Computed values

## cubic WRh7 [Fm-3m, #225]
LDA results
theoretical band gap: 0.00 eV

## rhombohedral Mg2LaTaO6 [R-3, #148]
r2SCAN results
theoretical Eg^dir: 4.833 eV

## triclinic C8H6N2O2S4 [P-1, #2], at 0.5 GPa
HISS results
theoretical Eg^dir: 2.263 eV
hole effective mass (harmonic mean over directions): 0.778 m_e

## Al5Sb3Se3 [Pmm2]
r2SCAN results
average volume per atom: 28.5 Å³ per atom

## cubic MnFe15 [Pm-3m, #221]
r2SCAN results
remark: doubtful: the run may have ended in a false, metastable or unconverged electronic or spin state
total magnetic moment per atom: 2.74 μ_B/atom

## tetragonal NiCo6Al [P4/mmm, #123]
HSE06 results
average volume per atom: 11.8 Å³ per atom

## rhombohedral Ga4N3P [R3m, #160], at 6 GPa
PBEsol results
average volume per atom: 12.8 Å³ per atom

## monoclinic In5Ga3N8 [C2/m, #12]
HSE06 results
average volume per atom: 11.3 Å³ per atom

## Zr2Co2Ag [Immm], on the lattice of Zr2Co2Cu
r2SCAN results
average nearest-neighbour interatomic distance: 2.403 Å
average distance from the Ag site to its 4 nearest neighbors: 2.500 Å

## HfInS2 [R-3m]
HSE06 results
density of states within about 0.2 eV of the Fermi energy: 0.289 states/eV per atom
mean Fermi velocity ⟨vF⟩: 8.086 10⁵ m/s

## monoclinic CCl3F3Si [C2/m, #12], at 2 GPa
SevenNet-l3i5+D3(BJ) (machine-learned potential) results
average volume per atom: 18.2 Å³ per atom
observed: CCl3F3Si (C2/m) at ambient pressure: volume = 21.24 Å³/atom (diffraction)

## monoclinic SnAg2SbBi2 [Cm, #8]
r2SCAN results
remark: without LO-TO splitting
highest-frequency Γ mode without LO–TO splitting: 117 1/cm